{"compound": "Zr4GaSnN2", "space_group": "P-6m2, No. 187", "method": "r²SCAN", "volume [Å³/atom]": 16.7}
{"compound": "K2ZnSnBi2", "space_group": "P3m1, No. 156", "method": "HISS", "volume [Å³/atom]": 38.4}
{"compound": "PS2", "space_group": "C2, No. 5", "method": "optB88-vdW", "volume [Å³/atom]": 22.9}
{"compound": "Al2S2Te", "space_group": "I4_1md, No. 109", "method": "WC", "volume [Å³/atom]": 25.0}
{"compound": "TiPtAuAg", "space_group": "I-4m2, No. 119", "method": "SG4", "volume [Å³/atom]": 15.6}
{"compound": "LaV2CoIr", "space_group": "Cmcm", "method": "HSE", "volume [Å³/atom]": 17.4}
{"compound": "ScBiO3", "space_group": "Cc, No. 9", "method": "r²SCAN", "volume [Å³/atom]": 13.8, "measured": "ScBiO3 (C2): volume = 13.73 Å³/atom (diffraction)"}
{"compound": "Zr2NiAl8", "space_group": "P4/mmm, No. 123", "method": "GGA-PBEsol", "volume [Å³/atom]": 16.3}
{"compound": "SrCaPt3Zn", "space_group": "R3m, No. 160", "system": "+0.75% uniaxial strain parallel to [1-100]", "method": "r2SCAN+SOC", "volume [Å³/atom]": 19.1}
{"compound": "Ti3Ni2Ga", "space_group": "P4/mmm, No. 123", "method": "HISS", "volume [Å³/atom]": 14.0}
{"compound": "BeZn2Te3", "space_group": "Imm2, No. 44", "method": "HSE", "volume [Å³/atom]": 26.6}
{"compound": "Ti2PtPd3", "space_group": "Pmm2, No. 25", "method": "r²SCAN", "remark": "doubtful: it relaxed to a cell whose proportions differ from the given one's by over 8%", "volume [Å³/atom]": 15.2}
{"compound": "PtPdCu2", "space_group": "Fm-3m", "method": "r²SCAN", "volume [Å³/atom]": 13.4}
{"compound": "GaAl2As3", "space_group": "Immm, No. 71", "method": "GGA-PBEsol", "volume [Å³/atom]": 18.3}
{"compound": "CdAlSiN3", "space_group": "P21", "system": "+1.5% biaxial strain in the (100) plane", "method": "HSE", "volume [Å³/atom]": 11.5}
{"compound": "Sr2CdO3", "space_group": "P-3m1, No. 164", "method": "r²SCAN", "volume [Å³/atom]": 15.7}
{"compound": "K2NaSb", "space_group": "F-43m, No. 216", "method": "GGA-PBEsol", "volume [Å³/atom]": 32.5}
{"compound": "Si2GeO6", "space_group": "Cm, No. 8", "method": "r²SCAN", "volume [Å³/atom]": 8.7}
{"compound": "In2AlP2As", "space_group": "I-4m2, No. 119", "system": "under biaxial strain of -1.6% in the (001) plane", "method": "PET-OMAD-S+D3(BJ) (machine-learned potential)", "volume [Å³/atom]": 23.5}
{"compound": "Cs2MoOBr5", "space_group": "I4mm, No. 107", "system": "under biaxial strain of -3% in the (001) plane", "method": "r²SCAN", "volume [Å³/atom]": 33.6}
{"compound": "AgCd2InS4", "space_group": "I-42m, No. 121", "method": "HSE", "volume [Å³/atom]": 25.2}
{"compound": "LaZrNbO6", "space_group": "P312", "method": "MACE-MPA-0 (machine-learned potential)", "volume [Å³/atom]": 14.9}
{"compound": "RbMgSbI6", "space_group": "P312, No. 149", "method": "SCAN+rVV10", "volume [Å³/atom]": 44.1}
{"compound": "LiHfIrSn", "space_group": "F-43m, No. 216", "method": "GGA-PBEsol", "volume [Å³/atom]": 16.3}